zinc-blende ZnS, (V_S–Na_Zn) defect complex by DFT-HSE06 => E(+/−) - E_VBM 1.91 eV, E_CBM - E(+/−) 1.47 eV
Ca₂Pd₂Si (Fdd2, #43), (111)-oriented surface, terminated by half a layer of CaPd, with Ca beneath by DFT-r2SCAN => work function 2.62 eV
ordered Cd₀.₅Zn₀.₅Se (Cm, #8), Cd_Zn center, Wyckoff site 2a, (x, y, z) = (0.75, 0, 0.24), atomic chemical potentials minimizing the defect formation energy by r2SCAN+rVV10 with HSE06 band edges => defect formation energy at the valence band maximum (q = 0) 0.05 eV
La₄Au₃Ge (Pmm2, #25), (011)-oriented surface, La-terminated, with Au, Au, La, La and Ge beneath and, on the other side, La-terminated, with Au and Ge beneath by DFT-r2SCAN => average surface energy 1.06 J m-2, mean tensile surface stress τ (in-plane average) 0.4 N/m
ordered Hf₀.₅Zr₀.₅O₂ (Pc, #7), (Hᵢ–Y_Zr) defect complex, ordered mixed crystal by DFT-r2SCAN => metastable acceptor ionization energy (0/−) 4.58 eV, metastable E(−/2−) - E_VBM 1.85 eV
ZrGe₂O₆ (C2/c, #15), Cl_O center, 8f lattice site located at 0.13, 0.49, 0.95 by r2SCAN with HSE06 band edges => full width at half maximum of the emission band at room temperature for hole capture at charge -1 0.72 eV
AgInGeTe4 (I-4), Mg on In's site by r2SCAN+rVV10 with HSE06 band edges => acceptor ionization energy (0/−) 0.03 eV, E_CBM - E(0/−) 1.32 eV
sarcopside-type Ni₃(PO₄)₂, (001)-oriented surface, Ni-terminated, with O beneath by r2SCAN+U => sphere-integrated magnetisation of the outermost nickel atoms 1.59 μ_B
wurtzite BeO (P63mc), vacancy of O next to a vacancy of O by DFT-r2SCAN (remark: v_O–v_O(+4) may not be converged) => E(4+/2+) - E_VBM 1.97 eV
Ba₂Sn (Pnma, #62), Y_Ba center, Wyckoff 4c, x = 0.15, y = 0.25, z = 0.58 by r2SCAN with HSE06 band edges (remark: further charges may be stable) => E(+/0) - E_VBM 0.36 eV, donor ionization energy (+/0) 0.01 eV
Ni₀.₇₅Mn₀.₂₅O (Fm3̄m, #225), disordered solid solution by r2SCAN+U => average nickel–oxygen nearest-neighbour (NN) separation 2.11 Å, average manganese–oxygen nearest-neighbour (NN) separation 2.17 Å
Sr3RhTi2O9 (P-3m1), (10-10) surface, ending in half a plane of O over SrTiO, 2 O and SrRhO by DFT-r2SCAN => work function 5.73 eV
In₂AlSb₃ (I4̄m2, #119), In_Al center, under the most favorable growth conditions for the defect by r2SCAN+rVV10 with HSE06 band edges => midgap formation energy -0.04 eV
NiPt₃ (Cmmm, #65), (001)-oriented surface, terminated by half a layer of NiPt, with 2 Pt beneath by DFT-r2SCAN => sphere-integrated magnetisation of the outermost nickel atoms 1.12 μ_B
MgO (Fm-3m), F on O's site next to Sc on Mg's site by DFT-r2SCAN => E_rel (lowest found at r = 3.64 Å, q = +2, zero at the nearest pair) -0.35 eV, E_rel (lowest found at r = 4.7 Å, q = +2, zero at the nearest pair) -0.39 eV
ScWN₃ (R3c, #161), C_N center by r2SCAN with HSE06 band edges (remark: further charges may be stable) => E(3+/−) - E_VBM 1.72 eV, E_CBM - E(3+/−) 0.72 eV
InSiO₃ (P3̄1m, #162), (101̄1)-oriented surface, O-terminated, with O and In beneath by DFT-r2SCAN => calculated forbidden gap width at the crystal surface 2.94 eV
Hf₂Cr₂C₃ (C2/m, #12) by DFT-r2SCAN => total magnetic moment per atom 0.00 μ_B/atom
LiGaSi₂O₆ clinopyroxene (C2/c, #15), Si_Ga center by r2SCAN with HSE06 band edges (remark: further charges may be stable; The perfect crystal gains by a distortion that a defect or a carrier set off in another calculation, so it is probably unstable at 0 K, and these numbers are for the undistorted form) => E(+/0) - E_VBM 5.38 eV, donor ionization energy (+/0) 1.14 eV
Sr₂ZnS₃ (Pnma, #62), Li_Zn center, under the most favorable growth conditions for the defect by r2SCAN with HSE06 band edges => midgap formation energy -0.36 eV
SrAl₄ (I4/mmm, #139), (001)-oriented surface, Sr-terminated, with Al beneath by DFT-r2SCAN => work function 2.23 eV; vs experiment: SrAl4 (body-centred tetragonal, I4/mmm): work function 3.05 eV (film, (001) face, UPS secondary electron cutoff)
Ti2Si (I4/mcm), neutral Ti vacancy, Ti-rich by DFT-r2SCAN => formation energy of the unrelaxed defect 4.23 eV
anti-PbO-type CoSe, (001)-oriented surface, Se-terminated, with 2 Co beneath by r2SCAN+rVV10 => sphere-integrated magnetisation of the outermost cobalt atoms 1.62 μ_B
InGaZnO₄ (P2/m, #10), (V_Zn–Al_Ga) defect complex, ordered mixed crystal by DFT-HSE06 (remark: the host may rearrange around Al_Ga–v_Zn(+1); a lower state of Al_Ga–v_Zn(+1) may be missing; Al_Ga–v_Zn can rearrange into a lower defect) => E(+/2−) - E_VBM 1.19 eV, E_CBM - E(+/2−) 1.79 eV